Calculated properties

revPBE gives rock-salt NaF (space group Fm-3m) a polycrystalline shear modulus in the Voigt-Reuss-Hill approximation of 25.89 GPa, an E_VRH of 63.30 GPa, an elastic modulus C11 of 73.64 GPa, an elastic modulus C12 of 20.24 GPa, an elastic modulus C44 of 25.36 GPa and a Poisson's ratio (Hill) of 0.223. As measured, NaF (Fm-3m) has a shear modulus of 31.4 GPa (298 K, ultrasonic pulse superposition), a Young's modulus of 77 GPa (polycrystal, 298 K), a C11 of 97 GPa (NaCl type, single crystal, 300 K), a C12 of 24 GPa (NaCl type, single crystal, 298 K), a C44 of 28.22 GPa (NaCl type, single crystal, 300 K, adiabatic) and a Poisson's ratio of 0.24 (cubic, 293 K, polycrystal average from single-crystal data).
PET-OMAD-S (machine-learned potential) predicts that La₃ScGe₃ (space group P6̄m2, no. 187) (remark: doubtful: it relaxed to a cell whose proportions differ from the given one's by over 8%) has a polycrystalline shear modulus in the Voigt-Reuss-Hill approximation of 22.75 GPa, an E_VRH of 60.02 GPa, an elastic modulus C11 of 103.7 GPa, an elastic modulus C12 of 61.09 GPa, an elastic modulus C13 of 43.54 GPa and an elastic modulus C33 of 49.79 GPa.
PBE+D3(BJ) gives ordered Mg₀.₇₅Cd₀.₂₅O (space group Pm3̄m, no. 221) a polycrystalline shear modulus in the Voigt-Reuss-Hill approximation of 94.96 GPa, an E_VRH of 234.1 GPa, an alloy formation enthalpy from the Fm3̄m parent compounds CdO and MgO of 126.4 meV per atom, a Poisson's ratio (Hill) of 0.233, a longitudinal sound speed in the polycrystalline material of 7.541 km/s and a transverse sound velocity v_t of the polycrystalline aggregate of 4.451 km/s.
PET-MAD-S 1.6 (machine-learned potential) predicts that Cu₂PBr (space group R3m, no. 160) has a polycrystalline shear modulus in the Voigt-Reuss-Hill approximation of 14.70 GPa, an E_VRH of 40.76 GPa, an elastic modulus C11 of 67.72 GPa, an elastic modulus C12 of 41.99 GPa, an elastic modulus C13 of 58.91 GPa and an elastic modulus C33 of 124.5 GPa.